LuScN2 (space group R-3m) by r2SCAN => theoretical electronic band gap 0.2 eV
Tl2P2S6 (space group Immm) by HSE06 => theoretical electronic band gap 2.7 eV
Th2Cu2In (space group Cmmm) by r2SCAN => theoretical electronic band gap 0.0 eV
BiO2 (space group C2/c) by HSE06 => theoretical electronic band gap 2.0 eV; vs lab value: optical gap = 2.0 eV (at an unstated temperature)
LiBa2ScO4 (space group P4/mmm) by HSE06 => theoretical electronic band gap 3.2 eV
Nd3Se4 (space group I-43d) by r2SCAN+rVV10 (remark: 4f levels left out) => theoretical electronic band gap 0.0 eV
ordered Hg0.25Cd0.75Te (space group P-43m) by DD-RSH-CAM with spin-orbit coupling => theoretical electronic band gap 1.1 eV; vs lab value: Hg0.25Cd0.75Te (alloy, F-43m): optical gap = 1.15 eV (film, electrodeposited as x = 0.72, annealed at 300 C with Hg loss, optical absorption)
WMnB2 (space group Amm2) by r2SCAN => theoretical electronic band gap 0.0 eV
Rb2AgVSe4 (space group Fddd) by G0W0 with spin-orbit coupling => theoretical electronic band gap 2.3 eV
CaCu2S2 (space group P-3m1) by an optimally tuned hybrid with spin-orbit coupling => theoretical electronic band gap 2.6 eV
ordered Mg0.25Zn0.75Se (space group I-42m) by HSE06 => theoretical electronic band gap 2.7 eV
Ba3Lu4O9 (space group R3) by TASK => theoretical electronic band gap 5.5 eV; vs lab value: band gap = 5.64 eV (powder, diffuse reflectance)
Mg2Si (space group Fm-3m) by HSE06 with spin-orbit coupling => theoretical electronic band gap 0.6 eV; vs lab value: band gap = 0.77 eV (extrapolated to 0 K)
Ba6Ga2O8(O2) (space group I4/m) by G0W0 with spin-orbit coupling => theoretical electronic band gap 4.7 eV
defect chalcopyrite CdAl2Te4 (space group I-4) by DD-r2SCANH with spin-orbit coupling => theoretical electronic band gap 2.6 eV
LaVSb3 (space group Pbcm) by r2SCAN+rVV10 => theoretical electronic band gap 0.0 eV; vs lab value: band gap = 0 eV (metallic, no gap)